First-principles data

Formula & Symmetry & System & Theory & Remark & Result & expt. \\
\hline
Ga4P3N & P-43m & - & DFT (PBEsol) & - & volume 17.6 Å³ per atom & - \\
AlB2-type VB2 & - & - & optB86b-vdW & - & density of states within about 0.2 eV of the Fermi level 0.416 states/eV per atom; mean Fermi velocity 4.801 10⁵ m/s & - \\
3R-WS2 & - & 2D form, 3 layers & DFT-LDA & doubtful & ionization energy 5.25 eV & WS2 (R3m): ionisation energy 5.74 eV (film, 1 layer) \\
ordered ZrSe0.5Te1.5 & P3m1, trigonal & neutral missing Te atom (V_Te) (site 3 of 3), 24-atom cell & PBE+D3(BJ) & - & mean outward shift of the defect site's first shell of neighbours 0.020 Å; largest shift of a host atom 0.032 Å & - \\
InSb2Se4Br & C2/m, monoclinic & 2D form, 1 layer & DFT-LDA & - & electron affinity 4.65 eV & - \\
YBi2O4Br & P4/mmm & - & DFT-LDA & - & calculated band gap 1.17 eV & - \\
Pb4SnTe5(11-20) & R-3m, rhombohedral & 9.1 Å film & HSE06 hybrid DFT & - & ionization energy 4.96 eV & - \\
KCl & - & (001)-cut slab, about 12 Å thick, with Tl for the outermost K & DFT-LDA & - & electron affinity 2.67 eV & - \\
Bi2Sb4Te9 & Cm, monoclinic & - & PBE+D3(BJ) & - & volume 32.2 Å³ per atom & - \\
CsBaI3 & Pnma & (010) surface, 5.2 Å film & DFT (PBEsol) & - & ionization energy 6.39 eV & - \\
TiCoGe & P31m, trigonal & - & r2SCAN meta-GGA & - & density of states within about 0.4 eV of the Fermi level 0.655 states/eV per atom; spin polarisation near the Fermi level -0.46 %; largest spin moment on one atom 0.823 μB & - \\
Ga2AlSb3(100) & I-4m2, tetragonal & 4.4 Å film & HSE06@PBE & - & calculated smallest direct gap 1.586 eV & - \\
WMoO6 & Pmc21 & sheet, 1 layer & DFT (PBE) & doubtful: it includes the strain energy of another functional's geometry & cleavage energy -0.06 J/m² & - \\
MnFe3(010) & Cmmm, orthorhombic & 5.9 Å film & DFT (PBEsol) & doubtful & surface energy 3.00 J/m² & - \\
Al2CS & R3m, rhombohedral & - & PBE0@PBE & - & calculated smallest direct gap 3.443 eV & - \\
InGaAl2N4 & I-4, tetragonal & - & PBE0@PBE & - & calculated band gap 3.93 eV & - \\
VRh2Sn & I4/mmm, tetragonal & - & r2SCAN meta-GGA & - & magnetic moment 0.41 μB per atom & - \\
NbSe2 & P63/mmc & sheet, 1 layer & DFT-LDA & doubtful: it includes the strain energy of another functional's geometry & formation energy -0.82 eV per atom & - \\
Zr3W2Si3 & P6_3/mcm, hexagonal & - & revPBE & - & density of states within about 0.4 eV of the Fermi level 0.533 states/eV per atom & - \\
TiGe2SiO8 & Pmmn & - & MACE-MPA-0 (machine-learned potential) & - & elastic Debye temperature 814.6 K & - \\
Sc2AlInN4 & Pmm2, orthorhombic & - & DFT (PBE) & doubtful & hole mass (harmonic mean over directions) 0.579 m_e & - \\
K & Fm-3m & - & MACE-MPA-0 (machine-learned potential) & - & volume 77.3 Å³ per atom & K (Im-3m): volume 75.62 Å³/atom (diffraction) \\
orthorhombic MgSiN2 & Pna21 & (010) surface, 16.2 Å film & r2SCAN meta-GGA & - & calculated smallest direct gap 3.811 eV & MgSiN2 (Pna21): smallest direct gap 6.35 eV (film, optical transmittance) \\
HfSnS4 & Imma & - & r2SCAN meta-GGA & - & electron effective mass 0.24 electron masses & - \\
BaIn4 & I4/mmm, tetragonal & - & DFT (PBE) & doubtful: it includes the strain energy of another functional's geometry & formation energy -0.36 eV per atom & - \\
ordered PbSe0.2Te0.8(11-20) & R-3m, rhombohedral & 4.5 Å film & DFT (PBE) & doubtful: it includes the strain energy of another functional's geometry & surface energy 0.21 J/m² & - \\
Na2CdPb(110) & F-43m, cubic & 10.6 Å film & DFT (PBE) & - & work function 3.02 eV & - \\
rhombohedral Bi(11-20) & - & 9.0 Å film & DFT (PBEsol) & doubtful & density of states within about 0.2 eV of the Fermi level 0.266 states/eV per atom & - \\
In2CS & R3m, rhombohedral & neutral missing In atom (V_In) (4-fold site), 28-atom cell, from the pure elements & DFT-LDA & doubtful: it includes the strain energy of another functional's geometry & formation energy 2.77 eV & - \\
ZrRuP & P31m, trigonal & - & DFT (PBEsol) & - & density of states within about 0.4 eV of the Fermi level 0.515 states/eV per atom & - \\
low-temperature Li3AsO4 & - & neutral missing O atom (V_O) (site 1 of 3), 32-atom cell, from the pure elements & r²SCAN+D4 & doubtful: it includes the strain energy of another functional's geometry & formation energy 3.60 eV & - \\
TiPtSi2 & Pmn2_1, orthorhombic & - & DFT-LDA & - & density of states within about 0.2 eV of the Fermi level 0.432 states/eV per atom & - \\